DFT results

[MGGAC] PdCu5 (space group #65), substitutional zinc on the palladium site, 25% Zn substitution: DOS within ~0.4 eV of E_F = 0.280 states/eV per atom
[PBEsol] Sc4O5 (space group #87), neutral interstitial hydrogen, 36-atom supercell: DOS within ~0.4 eV of E_F = 0.283 states/eV per atom
[rMS-RPBEl] Mg3Y2Au2 (space group Cmmm): DOS within ~0.4 eV of E_F = 0.586 states/eV per atom
[r2SCAN+SOC] ZnCuAl4O8 (space group #216): DOS within ~0.4 eV of E_F = 0.222 states/eV per atom, largest on-site spin moment = 0.645 μB, maximum absolute site-resolved orbital moment m_orb = 0.152 μB
[r2SCAN] La3Al3TlSn2 (space group #8): DOS within ~0.4 eV of E_F = 0.370 states/eV per atom, energy relative to the composition-weighted average of La3Tl4Sn2 and La3Al4Sn2 in their C2/m forms = 25.94 meV per atom
[OFR2] NbMnRuAl (space group #216): DOS within ~0.4 eV of E_F = 0.798 states/eV per atom, spin polarisation near the Fermi level = -72.46 %, largest on-site spin moment = 1.006 μB
[vdW-DF3-opt2] BaCu3O4 (space group #223): DOS within ~0.4 eV of E_F = 0.602 states/eV per atom
[r2SCAN] MnPt7 (space group I4/mmm): DOS within ~0.4 eV of E_F = 0.995 states/eV per atom, largest on-site spin moment = 4.280 μB
[r2SCAN+SOC] HfNi9Si2 (space group #123), neutral silicon vacancy, 48-atom supercell: DOS within ~0.4 eV of E_F = 0.712 states/eV per atom
[rSCAN] ordered Hf2.5Ti0.5CN2 (space group #12), substitutional zirconium on the hafnium site (site 2 of 3), 20% Zr substitution: DOS within ~0.4 eV of E_F = 0.276 states/eV per atom
[r2SCAN] Ce3TiSb5 (space group #193): DOS within ~0.4 eV of E_F = 0.720 states/eV per atom, spin polarisation near the Fermi level = 56.17 %, largest on-site spin moment = 0.968 μB; vs lab value: ordered moment = 2.15 μB (for Ce, the greatest amplitude in two coexisting magnetic phases, at 1.5 K, by neutron diffraction, on a powder)
[HSE06] VPtGa (space group #107): DOS within ~0.4 eV of E_F = 0.584 states/eV per atom
[optPBE-vdW] PtPd3Bi8 (space group #148), neutral bismuth self-interstitial, 24-atom supercell (remark: doubtful: the cells may differ in a second way, such as a distortion that only some of them made, so their differences needn't come from the stated change): DOS within ~0.4 eV of E_F = 0.485 states/eV per atom
[HISS] Pd2P (space group #225), substitutional platinum on the palladium site, sublattice concentration 1/16: DOS within ~0.4 eV of E_F = 0.483 states/eV per atom
[SOGGA] Sr2MgIn2 (space group #127): DOS within ~0.4 eV of E_F = 0.836 states/eV per atom
[PBEsol] MnAu2Ga (space group #47): DOS within ~0.4 eV of E_F = 0.498 states/eV per atom, largest on-site spin moment = 3.770 μB
[PBEsol] A15 Nb3Pt, substitutional lead on the niobium site, 8.33% Pb substitution: DOS within ~0.4 eV of E_F = 0.880 states/eV per atom
[r2SCAN+rVV10] NbWMo2C2 (space group #4), neutral interstitial hydrogen, 24-atom supercell: DOS within ~0.4 eV of E_F = 0.458 states/eV per atom
[HISS] Ir2Si (space group #62): DOS within ~0.4 eV of E_F = 0.280 states/eV per atom
[HISS] SnPtSe4 (space group #164), substitutional bismuth on the selenium site (site 4 of 4), sublattice concentration 1/24: DOS within ~0.4 eV of E_F = 0.172 states/eV per atom
[PBEsol] dinickel boride (space group #140), substitutional indium on the boron site, sublattice concentration 1/8: DOS within ~0.4 eV of E_F = 0.724 states/eV per atom
[LDA] TiMo3S2Te6 (space group P3m1), Bi substituting for Te (site 1 of 6), 1 in 24: DOS within ~0.4 eV of E_F = 0.310 states/eV per atom
[PBEsol] Cu3Au-type TiPt3, substitutional scandium on the platinum site, sublattice concentration 1/24: DOS within ~0.4 eV of E_F = 0.720 states/eV per atom
[vdW-DF] La2Ir2ZnPd (space group #12): DOS within ~0.4 eV of E_F = 0.551 states/eV per atom
[HISS] SrMgZn (space group #187), substitutional cadmium on the zinc site, sublattice concentration 1/12: DOS within ~0.4 eV of E_F = 0.625 states/eV per atom
[PBEsol] Hf4GaC3 (space group #194): DOS within ~0.4 eV of E_F = 0.201 states/eV per atom
[r2SCAN] CoPd2Pt2Ni4 (space group #44): DOS within ~0.4 eV of E_F = 0.943 states/eV per atom, spin polarisation near the Fermi level = -63.94 %, largest on-site spin moment = 2.201 μB, energy relative to the composition-weighted average of CoPt4Ni4 and CoPd4Ni4 in their I4/mmm forms = -7.282 meV per atom
[HSE06] ytterbium nickel borocarbide (space group #139), substitutional iron on the nickel site, 25% Fe substitution: DOS within ~0.4 eV of E_F = 0.362 states/eV per atom
[HISS] Sc3RhAu2 (space group #123), neutral rhodium vacancy, 24-atom supercell: DOS within ~0.4 eV of E_F = 0.494 states/eV per atom
[HSE12s] Sc6Ga2N (space group Fm-3m), Cd substituting for Ga, 1 in 8: DOS within ~0.4 eV of E_F = 0.750 states/eV per atom
[PBEsol] Mg2Zn3Ga4 (space group #69), substitutional cadmium on the gallium site, sublattice concentration 1/16: DOS within ~0.4 eV of E_F = 0.335 states/eV per atom
[r2SCAN] V10Ge7 (space group P-31m), Al substituting for Ge (6-fold site), 14.3% Al: DOS within ~0.4 eV of E_F = 0.700 states/eV per atom